Co2As (P4/nmm) by DFT (PBEsol) => formation energy -0.15 eV/atom; vs lab value: Co2As (phase not stated): formation enthalpy -39.7 kJ/mol (298.15 K)
CdHgPBr (Pmm2), +1% uniaxial strain along [010] by DFT (PBEsol) => lattice constant a 4.435 Å, lattice constant b 4.499 Å, lattice constant c 5.863 Å, density 6.016 g/cm³, mean distance to the nearest neighbour 2.539 Å, shortest distance from Br to its first shell of neighbours 2.789 Å
WMoS2Se2 (P3m1, trigonal), -4.5% biaxial strain in (0001), no Poisson relaxation by PBE+D3(BJ) => energy relative to the unstrained cell 67.97 meV/atom, mean in-plane stress, positive in tension -14.42 GPa
TiCoCuAl (Pmm2, orthorhombic) by DFT (LDA) => density of states within about 0.2 eV of the Fermi level 0.761 states/eV per atom, mean Fermi velocity 3.126 10⁵ m/s
rutile titanium dioxide (P4_2/mnm, tetragonal), under 6 GPa pressure by CHGNet 0.3.0 (machine-learned potential) => volume 10.4 Å³/atom; vs lab value: TiO2 (P42/mnm) at ambient pressure: volume 10.39 Å³/atom (300 K, diffraction)
SnSiO4 (C2), +1% uniaxial strain along [100] by DFT (PBE) => longest distance from Si to its first shell of neighbours 1.642 Å, mean transverse strain -0.115 %
B11 TiCu, under 16 GPa pressure by DFT (PBEsol) => density of states within about 0.2 eV of the Fermi level 0.547 states/eV per atom, mean Fermi velocity 4.180 10⁵ m/s, melting point 1364 K; vs lab value: TiCu (P4/nmm) at ambient pressure: melting point 1258 K
KRbSn2O3 (R-3m, rhombohedral), under biaxial strain of +1.6% in the (0001) plane by DFT (LDA) (remark: doubtful) => static dielectric constant 13.6
AlBN2 (P3m1, trigonal) by GLLB-SC => theoretical band gap 6.86 eV
orthorhombic CaVO3 by PBE+U => net magnetic moment 0.00 μB/atom
Y2InN3 (P-3m1) by WC => theoretical smallest direct gap 0.804 eV
Sr2BiTaO6 (P4/mmm), at 6 GPa by DFT (PBE) => volume 14.9 Å³/atom
MnBi2Te4, freestanding sheet, strained +2% along both in-plane axes by DFT (PBEsol) => net magnetic moment 0.71 μB/atom
VReSe4, freestanding sheet, using the VReS4 cell parameters by GLLB-SC => mean electron effective mass 0.51 m_e
KInSe2 (I-42d), -1% biaxial strain in the (001) plane by r2SCAN+D4 => theoretical smallest direct gap 1.905 eV; vs lab value: KInSe2 (C2/c): optical gap 2.71 eV (at an unstated temperature, from a Tauc plot of absorption, on a film)
WSTe (Pm, monoclinic) by r2SCAN+D3(BJ) => shortest distance from W to its first shell of neighbours 2.402 Å, longest distance from W to its first shell of neighbours 2.914 Å
Zr2Ta3C5 (R-3m), -1.2% biaxial strain in the (0001) plane by DFT (PBEsol) => lattice constant a 3.162 Å, lattice constant c 39.59 Å, density 11.41 g/cm³, mean distance to the nearest neighbour 2.238 Å, shortest distance from Ta to its first shell of neighbours 2.212 Å, longest distance from Ta to its first shell of neighbours 2.230 Å
ordered Nb0.25Ta0.75O2 (Immm, orthorhombic), using the NbV3O8 cell parameters by DFT (PBE) => density of states within about 0.4 eV of the Fermi level 0.457 states/eV per atom
Pt2AgZn (Pmmm, orthorhombic) by DFT (PBEsol) => formation energy -0.24 eV/atom
Si3N2P2 (P21/m) by DFT (PBEsol) => lattice constant a 7.471 Å, lattice constant b 3.471 Å, lattice constant c 8.328 Å, density 2.896 g/cm³, mean distance to the nearest neighbour 1.888 Å, β of the conventional cell 112.3 °
Mo3Ir (Pm-3n, cubic) by DFT (PBEsol) => volume 15.1 Å³/atom
RbV3Ge2O9 (P63/mmc) by PBE+U => formation energy -2.37 eV/atom
Fe2Pt3Pd3 (P4mm, tetragonal) by SevenNet-l3i5 (machine-learned potential) => formation energy -0.19 eV/atom
In3GaSe3S (P3m1, trigonal), under biaxial strain of +1% in the (0001) plane by PBE+D3(BJ) => lattice constant a 3.968 Å, lattice constant c 16.32 Å, density 5.097 g/cm³, mean distance to the nearest neighbour 2.595 Å, shortest distance from In to its first shell of neighbours 2.558 Å, longest distance from In to its first shell of neighbours 2.800 Å
Li2MgNb2O7 (I4/mmm, tetragonal) by DFT (PBEsol) => mean electron effective mass 0.42 m_e
BaSrZr2O6 (Amm2, orthorhombic) by rigid-ion Morse (force field) (remark: doubtful) => volume 14.6 Å³/atom
ZrS2 (P42/nmc) by vdW-DF-cx => theoretical band gap 0.71 eV; vs lab value: ZrS2 (1T, P-3m1): band gap 1.68 eV
ScAuGe (P42/mmc) by DFT (PBE) => volume 21.6 Å³/atom; vs lab value: ScAuGe (P63mc): volume 18.34 Å³/atom (diffraction)
WMoTe4, sheet by DFT (PBEsol) => density of states within about 0.2 eV of the Fermi level 0.178 states/eV per atom
ScGaAl2As4 (I4/mmm, tetragonal) by DFT (PBEsol) => density of states within about 0.2 eV of the Fermi level 0.400 states/eV per atom
GeZrN2 (P-6m2, hexagonal) by DFT (PBEsol) (remark: doubtful) => density of states within about 0.2 eV of the Fermi level 0.286 states/eV per atom
CaCd2P2 (P-3m1, trigonal), uniaxial strain ε = +1.6% along [11-20] by DFT (PBEsol) => lattice constant a 4.255 Å, lattice constant c 6.903 Å, density 4.964 g/cm³, mean distance to the nearest neighbour 2.671 Å, shortest distance from Cd to its first shell of neighbours 2.602 Å, longest distance from Cd to its first shell of neighbours 3.131 Å; vs lab value: unstrained CaCd2P2 (CaAl2Si2 type, P-3m1): a = 4.277, c = 7.031 Å (X-ray diffraction), density 4.87 g/cm³ (X-ray density, X-ray diffraction)